DFT results

## Mn2NiCuBiSb in Pmm2, superlattice with a 1 + 1 repeat
DFT-PBEsol results
formation enthalpy: 0.10 eV/atom

## InGaAlAs3 in Pc, 2 + 2 superlattice
HSE06@PBE results
calculated E_gap: 1.22 eV

## HfTiSiGe in Pm
DFT-PBE results
electronic DOS in a window of about ±0.4 eV centered on the Fermi energy: 0.378 states/eV per atom

## WMoSe4 in P-6m2
PBE+D3(BJ) results
a: 3.279 Å
lattice parameter c: 12.76 Å
ρ: 8.325 g cm⁻³
mean nearest-neighbour (NN) spacing: 2.532 Å
avg. distance from Se to its 3 NNs: 2.532 Å

## NaLaTiSnO6 in P4mm, 1 + 1 superlattice
SevenNet-l3i5 (machine-learned potential) results
highest Γ-point phonon frequency of the simulation cell: 744.7 1/cm

## VTe2, ultrathin sheet, 2L, θ = 0°, Te aligned over a deeper Te atom
PW91 results
electron work function: 4.61 eV

## ScInB2O6 in R32, superlattice with a 2 + 2 repeat
DFT (LDA) results
remark: doubtful: it includes the strain energy of another functional's geometry
formation enthalpy: -2.82 eV/atom

## A-La2O3
DFT-PBE results
a: 3.938 Å
lattice parameter c: 6.182 Å
ρ: 6.517 g cm⁻³
mean nearest-neighbour (NN) spacing: 2.443 Å
avg. distance from La to its 7 NNs: 2.541 Å
observed: a = 3.95, c = 6.15 Å (La2O3 type), density 6.51 g/cm³ (approximate)

## Cs2SnBr3Cl3 in R3m, superlattice with a 1 + 1 repeat
MS2 results
calculated E_gap: 2.41 eV

## SnSb in P6/mmm, 2 + 2 superlattice
DFT-r2SCAN results
volume per atom: 28.2 Å^3/atom
observed: SnSb (Fm-3m): volume 28.79 Å³/atom (diffraction)

## CuPt-ordered InGaP2
DFT-PBE results
a: 4.053 Å
lattice parameter c: 19.93 Å
ρ: 4.331 g cm⁻³
mean nearest-neighbour (NN) spacing: 2.434 Å
avg. distance from Ga to its 4 NNs: 2.435 Å

## SnPbGeSi in Pmm2, superlattice with a 3 + 3 repeat
SevenNet-0 (machine-learned potential) results
volume per atom: 30.7 Å^3/atom

## PbTl2GeTe2, sheet, two layers, turned 180°, Te over Tl
optB88-vdW results
electronic DOS in a window of about ±0.2 eV centered on the Fermi energy: 0.128 states/eV per atom
binding energy per unit area between the two layers: 0.332 J/m²

## HgZnSeTe in P3m1
DFT-PBEsol results
volume per atom: 28.4 Å^3/atom

## TaNbCN in Pmm2, superlattice with a 2 + 2 repeat
DFT-r2SCAN results
volume per atom: 11.2 Å^3/atom

## MoN in P63/mmc
DFT-PBEsol results
formation enthalpy: -0.63 eV/atom
observed: MoN (phase not stated): formation enthalpy -17 kcal/mol